Calculated properties

When NaTaO3 (orthorhombic, Pnma) at ambient pressure is measured, the band gap is 4.1 eV (direct). NaTaO3 (P4/mbm, No. 127) (at 8 GPa) was studied in HSE06, where its computed band gap equals 3.9 eV.
Within LDA, GeSiN2O (Cc, No. 9) (+3% biaxial strain in the (010) plane, other dimensions held) is found to have a hole mass (harmonic mean over directions) of 2.551 m_e.
Within PBE, a two-dimensional structure of PbGeS2Se2 is found to have a lattice constant a of 3.607 Å, a lattice constant b of 6.637 Å, a mean distance to the nearest neighbour of 2.557 Å, a height between the outermost atoms of 3.354 Å, a shortest distance from Se to its first shell of neighbours of 2.577 Å and a longest distance from Se to its first shell of neighbours of 2.814 Å.
Within r2SCAN+SOC, Ta3NbS7Se (P3m1, No. 156) (+3% biaxial strain in the (0001) plane) (remark: doubtful) is found to have a density of states within about 0.4 eV of the Fermi level of 0.643 states/eV per atom.
In the lab, NaBS2 (R-3c) shows a volume of 20.65 Å³/atom (diffraction). NaBS2 (R3m, No. 160) was studied in PET-OMAD-S (machine-learned potential), where its volume equals 18 Å³/atom.
Within LDA, CaZnGeBi2 (P-6m2, No. 187) (remark: doubtful: it includes the strain energy of another functional's geometry) is found to have an energy of formation of -0.1 eV/atom.
As measured, unstrained MnAu2 (CaC2 type, I4/mmm) has an ordered moment of 3 μB (for Mn). MnAu2 (I4/mmm, No. 139) (+2.4% biaxial strain in the (001) plane) was studied in vdW-DF-cx, where its density of states within about 0.2 eV of the Fermi level equals 0.329 states/eV per atom, its mean Fermi velocity equals 7.870 10⁵ m/s, its spin polarisation near the Fermi level equals -6.65 %, its largest spin moment on one atom equals 3.869 μB, its energy relative to the unstrained cell equals 10.49 meV/atom and its mean in-plane stress, positive in tension equals 4.096 GPa.
In2CuSn (C2/m, No. 12) (at 0.5 GPa) was studied in PBE, where its density of states within about 0.2 eV of the Fermi level equals 0.385 states/eV per atom and its mean Fermi velocity equals 11.19 10⁵ m/s.
Li2NiMn3O8 (R-3m, No. 166) (-0.5% biaxial strain in the (0001) plane) was studied in SevenNet-l3i5+D3(BJ) (machine-learned potential) (remark: not the ground state), where its energy relative to the unstrained cell equals 0.372 meV/atom and its mean in-plane stress, positive in tension equals -1.207 GPa.
In experiments on MnPdSb (F-43m), the ordered moment is 3.95 μB (half-Heusler, for Mn, spin moment only, XMCD sum rules). Within PBE, half-Heusler MnPdSb is found to have a density of states within about 0.2 eV of the Fermi level of 0.317 states/eV per atom, a mean Fermi velocity of 7.575 10⁵ m/s, a spin polarisation near the Fermi level of 40.65 % and a largest spin moment on one atom of 4.224 μB.
In2AlP2As (P3m1, No. 156) was studied in LAK, where its computed band gap equals 1.6 eV.
Within PBE, Sn2SSe (R-3m, No. 166) is found to have a volume of 27 Å³/atom.
Hf4VCN4 (R3m, No. 160) was studied in SevenNet-l3i5 (machine-learned potential), where its bulk modulus equals 251 GPa.
Ni3Ag3Sn2 (Pm, No. 6) (+2.4% biaxial strain in the (001) plane) was studied in PBE, where its longest distance from Ni to its first shell of neighbours equals 3.115 Å and its strain normal to the (001) plane equals -2.459 %.
BP (P-6m2, No. 187) (+1% biaxial strain in the (0001) plane) was studied in GFN1-xTB (tight binding), where its hole mass (harmonic mean over directions) equals 0.318 m_e, its energy relative to the unstrained cell equals 5.433 meV/atom and its mean in-plane stress, positive in tension equals 5.330 GPa.
Within GFN1-xTB (tight binding), InN (-1.2% biaxial strain in the (11-20) plane) is found to have an energy relative to the unstrained cell of 2.018 meV/atom and a mean in-plane stress, positive in tension of -1.571 GPa.